DFT results

DFT (LDA) run on 1T-PtSe2, +1.5% isotropic strain within the (0001) plane finished: electronic density of states near the Fermi level (within about 0.2 eV) = 0.251 states/eV per atom, Fermi-surface average of vF = 4.925 10⁵ m/s
DFT (LDA) run on La2RuAlO6 in Fm-3m, No. 225 finished: ρ_calc = 7.505 g/cm^3, mean nearest-neighbor separation = 2.027 Å, lattice parameter a = 7.630 Å, mean distance between the ruthenium site and the 6 closest atoms = 1.971 Å
HSEsol run on GaSnSbS4, sheet finished: calculated lowest direct band-gap energy E_dir = 1.166 eV
DFT (r2SCAN) run on ordered Hf0.5Ti0.5NbSi4 in Cm, No. 8 finished: cell volume per atom = 15.1 Å³/atom
DFT-PBE run on Ag in Im-3m finished: Fermi-surface average of vF = 13.56 10⁵ m/s, elastic stiffness constant C11 = 83.00 GPa, elastic stiffness constant C12 = 91.90 GPa, elastic stiffness constant C44 = 52.68 GPa
DFT-PBE run on TiNbC2 in P4/mmm, No. 123 finished: elastic stiffness constant C13 = 109.7 GPa, elastic stiffness constant C33 = 626.6 GPa, elastic stiffness constant C44 = 185.4 GPa, polycrystalline Poisson's ratio ν (Hill average) = 0.201, longitudinal wave velocity of the polycrystalline aggregate = 9.347 km s⁻¹, vt (polycrystal) = 5.721 km s⁻¹
PBE+U run on V3CrO4F4 in Ama2, No. 40 finished: lattice parameter a = 12.42 Å, b = 6.677 Å, unit-cell edge length c = 6.654 Å
HSE06@PBE run on weberite-type Y3TaO7 in C2221, No. 20 finished: calculated bandgap energy = 5.48 eV
DFT (LDA) run on rock-salt PbTe in Fm-3m, No. 225 finished: lattice parameter a = 6.390 Å, ρ_calc = 8.524 g/cm^3, mean nearest-neighbor separation = 3.195 Å, distance from tellurium to the closest atom in its first coordination shell = 3.195 Å, maximum first-shell bond length around tellurium = 3.195 Å [expt.: a = 6.466 Å, density = 8.164 g/cm³ (rock salt)]
DFT-PBEsol run on B2 RuTi in Pm-3m finished: bulk elastic modulus = 235 GPa
LAK run on Co3PdNi3 in R3 (remark: doubtful: it includes the strain energy of another functional's geometry) finished: formation energy from the elements = 0.10 eV atom⁻¹
PET-OMat-S (machine-learned potential) run on YSc2InN4 in P2/m (remark: without LO-TO splitting) finished: highest phonon wavenumber at q = 0 (without LO–TO splitting) = 593 cm⁻¹
DFT-PBE run on SrHfMn2Ga10 in Pmmm finished: electronic density of states near the Fermi level (within about 0.4 eV) = 0.668 states/eV per atom
DFT-PBE run on InHgAsS3 in Cc, No. 9 finished: directionally averaged hole effective mass (harmonic mean) = 0.589 m_e
hybrid DFT (HSE06) run on polar orthorhombic HfO2 in Pca21, No. 29 finished: calculated lowest direct band-gap energy E_dir = 6.200 eV [expt.: HfO2 (monoclinic, P21/c): smallest direct gap = 5.61 eV (powder, 300 K, diffuse reflectance)]
DFT-PBEsol run on AlTaO4 in P-4m2, No. 115 finished: cell volume per atom = 9.7 Å³/atom [expt.: AlTaO4 (C2/m): volume = 11.73 Å³/atom (diffraction)]